Calculated properties

formula; space group; system; experiment; functional; result
La2ZnInSe5; Cmc2_1, #36; -; -; r2SCAN+rVV10; density 6.27 g/cm³
C12H10Br2N2; P2_1/c, #14; -; -; r2SCAN+rVV10; "electrons per atom (filled shells, Br 4p) 5.1; band centre from the valence band top (filled shells, Br 4p) -1.80 eV"
K2Zr3OF12; R-3m, #166; -; volume = 13.69 Å³/atom (diffraction); r²SCAN; volume 14 Å³/atom
ZnGa2Se3S; P1, #1; -; -; r²SCAN; "bulk over shear modulus 1.61; longitudinal sound speed 4.18 km/s; transverse sound speed 2.44 km/s; mean sound speed 2.70 km/s; Debye temperature 281 K; minimum lattice thermal conductivity 0.62 W/(m K)"
YSc3Te6; P2_1/m, #11; -; -; r2SCAN+rVV10; "mean Bader basin volume (Y) 16.4 Å³; mean Bader basin volume (Sc) 12.0 Å³; mean Bader basin volume (Te) 39.6 Å³"
Rb2Pt(IO3)6; R-3, #148; -; -; r2SCAN shifted to the HSE06 gap; "refractive index at 589 nm (across c) 2.10; refractive index at 589 nm (along c) 2.15"
PdSbAs2; C2/m; -; -; r²SCAN; "mean Bader basin volume (Pd) 19.1 Å³; mean Bader basin volume (Sb) 23.1 Å³; mean Bader basin volume (As) 20.7 Å³"
LiMgPdSn-type TiFeCoSn; -; -; -; r²SCAN; "plasma frequency 3.45 eV; rms Fermi velocity 4.42 ×10⁵ m/s; resistivity times mean free path 19.5 ×10⁻¹⁶ Ω m²"
RbPa2Br11; I4/mcm, #140; -; -; r2SCAN+rVV10; volume 43 Å³/atom
Ca6MoO8; I4/mmm, #139; -; -; r2SCAN+U shifted to the HSE06 gap; "refractive index at 589 nm (across c) 1.99; refractive index at 589 nm (along c) 1.94"
BaPdBiSb; Cmcm, #63; 121Sb Mössbauer effect; -; r2SCAN+rVV10; "isomer shift against InSb (Sb) -0.52 mm/s; quadrupole coupling (Sb) -13.91 mm/s; field gradient Vzz (Sb) 31.7 ×10²¹ V/m²; field gradient's asymmetry (Sb) 0.66"
LaRuZn3; P2_1/m, #11; -; -; r²SCAN; "mean Bader basin volume (La) 21.1 Å³; mean Bader basin volume (Ru) 21.2 Å³; mean Bader basin volume (Zn) 15.8 Å³"
Cm(CN2)F; Cmcm, #63; -; -; r²SCAN; "electron density of states mass 1.4 m_e; effective density of conduction states at 300 K 4.2e+19 per cm³; distance to the next conduction band of its spin 0.31 eV; hole mass 1.2 m_e; hole density of states mass 1.3 m_e; effective density of valence states at 300 K 3.9e+19 per cm³"
CaZn4; Cmcm, #63; -; -; r²SCAN; "width of hyperbolic range 0.00 eV; mean interband ε2 from 800 to 2500 nm 41"
Ag2SeF6; C2/m; -; -; r2SCAN+SOC; "valence spin splitting 0.00 meV; valence spin splitting coefficient α 0.00 eV Å; conduction spin splitting 0.00 meV; conduction spin splitting coefficient α 0.00 eV Å"
ordered SrMg0.5Zn1.5Si2; P-4m2, #115; -; -; r²SCAN; "quadrupole coupling size (Mg) 4.27 MHz; highest NQR line (Mg) 1.28 MHz"